Simulation summary

With r²SCAN, we obtain for CdAlAsSe (R3m) a cell volume per atom of 25.4 Å³ per atom.
With LDA, we obtain for trigonal SnSc₄S₇ (P3̄m1) (remark: without LO-TO splitting) a highest-frequency Γ mode without LO–TO splitting of 371 1/cm.
Calculations on monoclinic NiPt₂Cu₂Ga (P2/m) with r²SCAN yield a length of lattice vector a of 3.850 angstrom, a unit-cell parameter b of 3.534 angstrom, a unit-cell edge length c of 6.032 angstrom, a theoretical density of 13.78 g/cm3, a mean NN distance of 2.568 angstrom and an average nearest-neighbor distance around Ni (CN = 12) of 2.621 angstrom.
Calculations on orthorhombic Ru₂PtNi (Cmmm) with vdW-DF3-opt2 (remark: without LO-TO splitting) yield a highest-frequency Γ mode without LO–TO splitting of 250 1/cm.
Calculations on alpha-Ti (P63/mmc) (+2% uniaxial strain along [0001]) with PET-MAD-S 1.6 (machine-learned potential) yield a cell volume per atom of 17.6 Å³ per atom. In experiments on unstrained Ti (P63/mmc), the volume is 17.64 Å³/atom (diffraction).
Calculations on Sr2Ag3In (Cm) with HSE12s yield a cell volume per atom of 27.8 Å³ per atom.
Calculations on triclinic CsTaOBr₃Cl (P1) with PBEsol yield a transverse acoustic velocity v_T in polycrystalline form of 1.341 km/s and a θ_D from the mean sound velocity of 144.2 K.
Calculations on monoclinic Ca₂SnGeSe₄ (P2/m) with r²SCAN (remark: doubtful) yield a mean electronic dielectric constant ε_∞ of 9.126 and a long-wavelength index of refraction (isotropic average) of 3.021.